Simulation summary

bismuth zinc oxyborate (Pba2)
functional: RPBE
theoretical minimum direct energy gap: 2.79 eV

trigonal cesium antimony chloride (P321), using the r2SCAN-rVV10 relaxed structure
functional: G0W0 from r2SCAN
theoretical minimum direct energy gap: 4.00 eV
experimental value: Cs3Sb2Cl9 (orthorhombic beta phase, Pnma): optical gap = 2.86 eV (UV-vis absorption)